cubic Cs₂TlMnF₆ (space group Fm3̄m, #225)
functional: vdW-DF-C09
cell volume per atom: 18.4 Å³ per atom

tetragonal CaTiB₄C₄ (space group P4/m, #83)
functional: PBEsol
cell volume per atom: 9.1 Å³ per atom

zinc blende GaAs
functional: r2SCAN
cell volume per atom: 22.7 Å³ per atom
experiment: volume = 22.59 Å³/atom (diffraction)

tetragonal Mn₆GaSnC₂ (space group P4/mmm, #123)
functional: PBEsol
cell volume per atom: 11.0 Å³ per atom

monoclinic ordered Al₀.₂₅In₀.₇₅N (space group Cm, #8), under biaxial strain of -2.25% in the (010) plane
functional: r2SCAN
cell volume per atom: 13.9 Å³ per atom

orthorhombic ordered SnS₀.₅Se₀.₅ (space group Pmn2₁, #31)
functional: vdW-DF
cell volume per atom: 30.4 Å³ per atom

monoclinic Pb₅SnSe₆ (space group P2/m, #10), under biaxial strain of +1.6% in the (010) plane
functional: PBE
cell volume per atom: 30.3 Å³ per atom

TiNb3Al2C2 (space group P3m1), +2.4% biaxial strain in the (0001) plane
functional: PET-MAD-S 1.6 (machine-learned potential)
cell volume per atom: 14.8 Å³ per atom